Computed values

ordered Hf$_{0.25}$Zr$_{0.5}$Ti$_{0.25}$O$_{2}$ (space group #21), (001) plane strained biaxially by +3% by r²SCAN → E$_{strained}$ − E$_{unstrained}$ 13.87 meV atom⁻¹, avg. in-plane stress (+ = tension) 5.655 GPa
Ga3Se2S, sheet by r²SCAN (remark: doubtful) → directional harmonic mean hole mass ⟨1/m$_{h}$*⟩⁻¹ 3.761 m_e
SnGeN2 (space group Ima2) by PW91 → directional harmonic mean hole mass ⟨1/m$_{h}$*⟩⁻¹ 0.608 m_e
Hg$_{6}$Si$_{2}$O$_{7}$ (space group #12), +1% [010] uniaxial strain by GGA-PBEsol → lattice constant a 11.78 angstrom, b-axis lattice constant 7.694 angstrom, cell length c 5.998 angstrom, theoretical density 8.991 g/cc, mean distance to the closest neighbouring atom 1.838 angstrom, minimum distance from Si to its nearest neighbors 1.624 angstrom [experiment: Hg6Si2O7 (C2/m): a = 11.725, b = 7.698, c = 5.967 Å (Guinier X-ray powder diffraction, on the paper's own axes); unstrained Hg6Si2O7 (edgarbaileyite, C2/m): density 9.4 g/cm³ (directly measured)]
SnInAg$_{9}$Sb (space group #99), +2.4% [110] uniaxial strain by GGA-PBE → mean transverse normal strain -0.811 %
Ga4AlAs5 (space group Imm2), +1.5% uniaxial strain along [010] by SevenNet-0 (machine-learned potential) → E$_{strained}$ − E$_{unstrained}$ 1.262 meV atom⁻¹, axial stress under uniaxial loading (tensile positive) 1.122 GPa
GeSiO4 (space group P2), -0.5% uniaxial strain along [001] by r²SCAN → static dielectric constant κ 5.2
Co$_{2}$LaAs$_{2}$ (space group #139), (001) plane strained biaxially by -1.5% by DFT-LDA (remark: doubtful: it includes the strain energy of another functional's geometry) → E$_{strained}$ − E$_{unstrained}$ -3.207 meV atom⁻¹
ordered PbHf$_{0.5}$Ti$_{0.5}$O$_{3}$ (space group #25) by PET-MAD-S 1.6+D3(BJ) (machine-learned potential) → average volume per atom 13.4 Å³ per atom
monoclinic BiNbTe5 (space group Pm) by PET-OMat-S (machine-learned potential) → average volume per atom 52.5 Å³ per atom
ZnO (space group #129) by PBE+D3(BJ) (remark: without LO-TO splitting) → highest optical phonon frequency at Γ 558 cm^-1 [experiment: ZnO (P63mc): highest zone-centre phonon 551.7 cm⁻¹ (single crystal, 10 K, inelastic neutron scattering)]
Al$_{2}$ScInO$_{6}$ (space group #14), (001) plane strained biaxially by +1% by DFT-LDA → computed energy gap 1.73 eV